DFT results

formula  space group  method  volume [Å³ per atom]  experiment
LiLaO2  P3m1  r2SCAN  15.6  -
ZnVS2  R-3m  r2SCAN  16.2  -
Nd2TiNb2O10  P2_1/c  r2SCAN+rVV10  11.2  -
NbBr5  C2/m  r2SCAN+rVV10  30.6  NbBr5 (P-1): volume 30.28 Å³/atom (215 K, diffraction)
Cs4CdBi2  P4_2/mnm  r2SCAN+rVV10  53.7  -
ScNi4Hg  F-43m  r2SCAN  13.2  -
L21 Ni2MnSn  -  PBE  13.9  volume 13.85 Å³/atom (diffraction)
HfCr2B2  I4/mmm  r2SCAN  10.7  -
PbSiF6  Fm-3m  r2SCAN  17.8  -
Au2ZnAl  P-3m1  PBE  18.7  -
Ta4Re3Si  I4/mcm  r2SCAN  16.1  -
HfRuP  P-62m  PBE  15.1  -